Simulation summary

Compound & Space group & System & Functional & Volume [Å³/atom] & experiment \\
\hline
BiBaO3 & Pm-3m, #221 & at a pressure of 6 GPa & DFT (r2SCAN) & 16 & BiBaO3 (C2/m) at ambient pressure: volume 16.42 Å³/atom (diffraction) \\
ZnPbSSe & P2/m, #10 & - & PET-OMAD-S (machine-learned potential) & 23 & - \\
MgHgS2 & P3m1 & at 2 GPa & SCAN & 23 & - \\
Pb2ZrCaO6 & F-43m, #216 & - & hybrid DFT (HSE06) & 14 & - \\